{"formula": "Ag2MnSnS4", "sg": "I-42m, #121", "case": "(001) in-plane biaxial strain of -2%", "xc": "revPBE", "largest spin moment on one atom [μB]": 4.049}
{"formula": "H2NiO2", "sg": "P-3m1, #164", "case": "(0001) in-plane biaxial strain of +1.5%", "xc": "rev-vdW-DF2", "largest spin moment on one atom [μB]": 1.589, "energy relative to the unstrained cell [meV/atom]": 1.921, "mean in-plane stress, positive in tension [GPa]": 3.165, "measured": "unstrained H2NiO2 (beta, brucite type, P-3m1): ordered moment = 2 μB (powder, for Ni, neutron diffraction)"}
{"formula": "perovskite rubidium cobalt trifluoride", "xc": "SCAN", "largest spin moment on one atom [μB]": 2.690, "measured": "RbCoF3 (phase not stated): ordered moment = 3 μB (for Co, 4.2 K)"}
{"formula": "TlNaNiF4", "sg": "I4mm, #107", "xc": "vdW-DF-cx", "largest spin moment on one atom [μB]": 1.672}
{"formula": "VMoSTe3", "sg": "P3m1, #156", "case": "fixed WMoSTe3 cell", "xc": "DFT (LDA)", "largest spin moment on one atom [μB]": 0.752}
{"formula": "Sr2LaMn3O9", "sg": "C2/m", "xc": "PBE+U", "largest spin moment on one atom [μB]": 3.500}
{"formula": "NaMgMnF6", "sg": "C2/c, #15", "xc": "PBE+U", "largest spin moment on one atom [μB]": 3.820}
{"formula": "H12CuGeN2O6", "sg": "P-1, #2", "case": "fixed H12CuSnN2O6 cell", "xc": "vdW-DF-C09", "largest spin moment on one atom [μB]": 0.557}
{"formula": "TiHf2NbO8", "sg": "Cmmm, #65", "case": "(001) in-plane biaxial strain of +1.6%", "xc": "DFT-PBEsol", "largest spin moment on one atom [μB]": 0.427, "energy relative to the unstrained cell [meV/atom]": 6.328, "mean in-plane stress, positive in tension [GPa]": 5.675}
{"formula": "ilmenite-type manganese metastannate", "case": "(0001) in-plane biaxial strain of +1.5%", "xc": "mBJ", "largest spin moment on one atom [μB]": 4.614}
{"formula": "Cd3Pr", "sg": "R-3m, #166", "xc": "DFT-r2SCAN", "largest spin moment on one atom [μB]": 2.218}
{"formula": "Ti2CoCu", "sg": "P4/mmm, #123", "case": "biaxially strained by +1% in the (100) plane, cell otherwise fixed", "xc": "DFT-PBEsol", "remark": "doubtful", "largest spin moment on one atom [μB]": 0.474}
{"formula": "Gd2HfO5", "sg": "Cmcm, #63", "xc": "PBE+U", "largest spin moment on one atom [μB]": 6.840}
{"formula": "Mn2BiI", "sg": "P3m1, #156", "xc": "RPBE", "largest spin moment on one atom [μB]": 4.267}
{"formula": "SrVBO4", "sg": "Ccc2, #37", "xc": "PBE+U", "largest spin moment on one atom [μB]": 1.910}
{"formula": "spinel cadmium thiochromite", "xc": "DFT-HSE06", "largest spin moment on one atom [μB]": 2.876, "measured": "ordered moment = 3 μB (normal cubic spinel, single crystal, for Cr, 2 K, SQUID magnetometry)"}